crystal & space group & system & theory & remark & work function φ [eV] & observed \\
\hline
full-Heusler Co₂MnSi (110) & - & 3.9 Å thick film & PBEsol & - & 4.7 & - \\
3R-InCuO₂ (10-10) & - & 5.8 Å thick film & PBE & - & 5.6 & - \\
alpha-ZrSi & Pnma & (100) surface, 6.9 Å film & PBEsol & - & 2.8 & - \\
FeCoB & Fmmm & (110) surface, 3.6 Å film & PBEsol & - & 4.5 & - \\
indium (In) & P6₃/mmc, no. 194 & (0001) surface plane, 8.3 Å thick film & PBE & - & 3.9 & In (I4/mmm): work function 4.1 eV \\
D022 niobium trialuminide (100) & I4/mmm, no. 139 & 7.6 Å thick film & PBE & - & 4.1 & - \\
orthorhombic platinum silicide (100) & - & 11.2 Å thick film & r2SCAN & - & 5.0 & PtSi (Pnma): work function 5.4 eV (300 K) \\
LuSc₂N₃ (10-10) & P-3m1, no. 164 & 11.2 Å thick film & PBEsol & - & 3.6 & - \\
TaWMo (010) & Fmm2, no. 42 & 4.6 Å thick film & LDA & - & 4.5 & - \\
iron (Fe) & Fm-3m, no. 225 & (001) surface plane, 15.4 Å thick film & PBEsol & doubtful & 5.1 & Fe (Im-3m): work function 4.67 eV ((001) face) \\
AlRu & - & (110) thin film, ≈8-Å-thick layer & PBEsol & - & 4.8 & - \\
CoPtNi (001) & P2/m, no. 10 & 12.8 Å thick film & vdW-DF-cx & - & 5.0 & - \\